Formula	Symmetry	Case	expt.	Functional	Result
Y-Ru-Au compound Y3Ru2Au	P4/mmm, No. 123	-	-	PET-OMat-S (machine-learned potential)	c44 31.62 GPa; ν_H 0.332; longitudinal acoustic velocity (polycrystalline average) 4.088 km/s; polycrystalline shear wave velocity 2.049 km/s; Debye temperature from elastic constants 248.5 K
Ta3HfC2As2	P3m1, No. 156	-	-	MACE-MPA-0 (machine-learned potential)	c44 127.8 GPa; ν_H 0.297; longitudinal acoustic velocity (polycrystalline average) 5.324 km/s; polycrystalline shear wave velocity 2.858 km/s; Debye temperature from elastic constants 390.1 K
Bi	I4/mmm	-	-	PBEsol	c44 -2.57 GPa
In2GaSb3	I-4m2	-	-	PBEsol	c44 29.62 GPa; ν_H 0.283; Vickers hardness (empirical model) 3.454 GPa; longitudinal acoustic velocity (polycrystalline average) 3.660 km/s; polycrystalline shear wave velocity 2.012 km/s; Debye temperature from elastic constants 209.1 K
Ga5NAs4	R3m, No. 160	-	-	PET-OMAD-S (machine-learned potential)	c44 33.73 GPa; ν_H 0.304; Vickers hardness (empirical model) 5.056 GPa; longitudinal acoustic velocity (polycrystalline average) 4.684 km/s; polycrystalline shear wave velocity 2.486 km/s; Debye temperature from elastic constants 303.2 K
ordered Zn0.8Hg0.2S	R3m, No. 160	-	-	PET-MAD-S 1.6 (machine-learned potential)	c44 24.34 GPa; ν_H 0.323; longitudinal acoustic velocity (polycrystalline average) 4.643 km/s; polycrystalline shear wave velocity 2.376 km/s; Debye temperature from elastic constants 288.3 K
Mg-Pd-Ga compound MgPdGa	P-6m2, No. 187	-	-	PET-OMat-S (machine-learned potential)	c44 31.97 GPa; ν_H 0.299; longitudinal acoustic velocity (polycrystalline average) 4.645 km/s; polycrystalline shear wave velocity 2.485 km/s; Debye temperature from elastic constants 322.6 K
beta-Sn3N4	-	-	Sn3N4 (Fd-3m): Vickers hardness = 11 GPa (load 1 N)	PET-MAD-S 1.6 (machine-learned potential)	c44 31.09 GPa; highest zone-center phonon frequency of the computed cell 754.9 cm^-1; ν_H 0.368; Vickers hardness (empirical model) 5.107 GPa; longitudinal acoustic velocity (polycrystalline average) 5.263 km/s; polycrystalline shear wave velocity 2.407 km/s
Mo-Rh-Pt compound Mo3Rh2Pt	P-6m2, No. 187	-	-	MACE-MPA-0 (machine-learned potential)	c44 104.5 GPa; ν_H 0.324; longitudinal acoustic velocity (polycrystalline average) 5.645 km/s; polycrystalline shear wave velocity 2.879 km/s; Debye temperature from elastic constants 389.9 K
Co-Ag-Cu compound Co3Ag2Cu3	P3m1, No. 156	-	-	PET-OMat-S (machine-learned potential)	c44 28.10 GPa; ν_H 0.360; longitudinal acoustic velocity (polycrystalline average) 4.581 km/s; polycrystalline shear wave velocity 2.143 km/s; Debye temperature from elastic constants 304.7 K
CaRhZn2	R3m	-	-	PET-MAD-S 1.6 (machine-learned potential)	c44 15.48 GPa; ν_H 0.305; longitudinal acoustic velocity (polycrystalline average) 4.245 km/s; polycrystalline shear wave velocity 2.246 km/s; Debye temperature from elastic constants 274.6 K
LaPt3B	P4mm	-	-	PET-OMAD-S (machine-learned potential)	c44 48.53 GPa; ν_H 0.367; longitudinal acoustic velocity (polycrystalline average) 3.993 km/s; polycrystalline shear wave velocity 1.829 km/s; Debye temperature from elastic constants 241.1 K
Zr-Pd-Au-Sn compound ZrPdAuSn	F-43m, No. 216	-	-	HSE12s	c44 59.43 GPa; ν_H 0.429
potassium gallium hydride (K2GaH5)	P4/mmm, No. 123	-	-	LDA	c44 19.89 GPa; ν_H 0.221; longitudinal acoustic velocity (polycrystalline average) 4.693 km/s; polycrystalline shear wave velocity 2.809 km/s; Debye temperature from elastic constants 386.1 K
Nb4InGaC2	P-6m2	-	-	MACE-MPA-0 (machine-learned potential)	c44 86.40 GPa; ν_H 0.287; longitudinal acoustic velocity (polycrystalline average) 5.881 km/s; polycrystalline shear wave velocity 3.213 km/s; Debye temperature from elastic constants 427.7 K
Y-Rh-In-Ga compound YRhInGa4	P4/mmm, No. 123	-	-	SevenNet-0 (machine-learned potential)	c44 16.25 GPa; ν_H 0.391; longitudinal acoustic velocity (polycrystalline average) 3.813 km/s; polycrystalline shear wave velocity 1.611 km/s; Debye temperature from elastic constants 201.9 K
vanadium molybdenum nitride (VMo3N4)	P-6m2, No. 187	-	-	PET-OMat-S (machine-learned potential)	c44 230.1 GPa; ν_H 0.239; longitudinal acoustic velocity (polycrystalline average) 8.736 km/s; polycrystalline shear wave velocity 5.116 km/s; Debye temperature from elastic constants 791.3 K
ZrAu5P	P4/mmm	-	-	PET-MAD-S 1.6 (machine-learned potential)	c44 8.42 GPa; ν_H 0.448
lanthanum yttrium copper sulfide (LaYCu2S4)	P-3m1, No. 164	-	-	PBEsol	c44 -1.45 GPa
palladium copper germanide (PdCu6Ge)	P-6m2, No. 187	-	-	MACE-MPA-0 (machine-learned potential)	c44 31.73 GPa; ν_H 0.367; longitudinal acoustic velocity (polycrystalline average) 4.476 km/s; polycrystalline shear wave velocity 2.049 km/s; Debye temperature from elastic constants 293.4 K
cesium rubidium cadmium phosphide (CsRbCd2P2)	P4mm, No. 99	-	-	PET-MAD-S 1.6 (machine-learned potential)	c44 12.90 GPa; ν_H 0.232; longitudinal acoustic velocity (polycrystalline average) 3.054 km/s; polycrystalline shear wave velocity 1.805 km/s; Debye temperature from elastic constants 194.2 K
silver lead iridium hydride (AgPbIrH6)	P3m1, No. 156	-	-	PBEsol	c44 -0.18 GPa
calcium copper aluminum silicide (Ca3CuAl3Si2)	P-62m, No. 189	-	-	MACE-MPA-0 (machine-learned potential)	c44 52.05 GPa; ν_H 0.230; longitudinal acoustic velocity (polycrystalline average) 6.314 km/s; polycrystalline shear wave velocity 3.741 km/s; Debye temperature from elastic constants 455.8 K
ZrGeO4	I4_1/a, No. 88	under 5 GPa	-	PET-OMAD-S (machine-learned potential)	c44 79.25 GPa; ν_H 0.327; longitudinal acoustic velocity (polycrystalline average) 7.671 km/s; polycrystalline shear wave velocity 3.886 km/s; Debye temperature from elastic constants 598.8 K
Mg-Ti-Zn compound MgTiZn2	Fm-3m, No. 225	-	-	HSE12	c44 70.41 GPa; ν_H 0.262; longitudinal acoustic velocity (polycrystalline average) 5.410 km/s; polycrystalline shear wave velocity 3.071 km/s; Debye temperature from elastic constants 402.6 K
CuAgZn2	Fm-3m	-	-	PBEsol	c44 67.96 GPa; direction-averaged Drude plasma frequency 9.594 eV; ρ_0λ averaged over transport directions 7.608 10⁻¹⁶ Ω m²; ν_H 0.409
Ti-Mo-Ni-Al compound TiMoNiAl	F-43m, No. 216	-	-	PBEsol	c44 64.45 GPa; direction-averaged Drude plasma frequency 4.155 eV; ρ_0λ averaged over transport directions 7.529 10⁻¹⁶ Ω m²; ν_H 0.344; longitudinal acoustic velocity (polycrystalline average) 6.080 km/s; polycrystalline shear wave velocity 2.966 km/s
titanium aluminum carbide (Ti6Al2C)	P4/mmm, No. 123	-	-	PET-MAD-S 1.6 (machine-learned potential)	c44 82.78 GPa; ν_H 0.267; longitudinal acoustic velocity (polycrystalline average) 7.210 km/s; polycrystalline shear wave velocity 4.063 km/s; Debye temperature from elastic constants 540.0 K
rubidium potassium selenide (RbKSe)	P4_2/mmc, No. 131	-	-	PET-OMAD-S+D3(BJ) (machine-learned potential)	c44 5.76 GPa; ν_H 0.359; longitudinal acoustic velocity (polycrystalline average) 3.078 km/s; polycrystalline shear wave velocity 1.445 km/s; Debye temperature from elastic constants 145.0 K
ordered Si0.5Ge0.25Sn0.25	P-4m2, No. 115	-	-	PET-OMAD-S (machine-learned potential)	c44 46.23 GPa; ν_H 0.268; Vickers hardness (empirical model) 5.459 GPa; longitudinal acoustic velocity (polycrystalline average) 5.156 km/s; polycrystalline shear wave velocity 2.903 km/s; Debye temperature from elastic constants 333.6 K
Ag2AsGaO4	P-3m1, No. 164	-	-	MACE-MPA-0 (machine-learned potential)	c44 24.05 GPa; ν_H 0.345
CaSr2SbBr2Cl	P4/mmm, No. 123	-	-	PET-OMAD-S (machine-learned potential)	c44 11.85 GPa; highest zone-center phonon frequency of the computed cell 194.2 cm^-1; ν_H 0.254; longitudinal acoustic velocity (polycrystalline average) 3.869 km/s; polycrystalline shear wave velocity 2.221 km/s; Debye temperature from elastic constants 226.4 K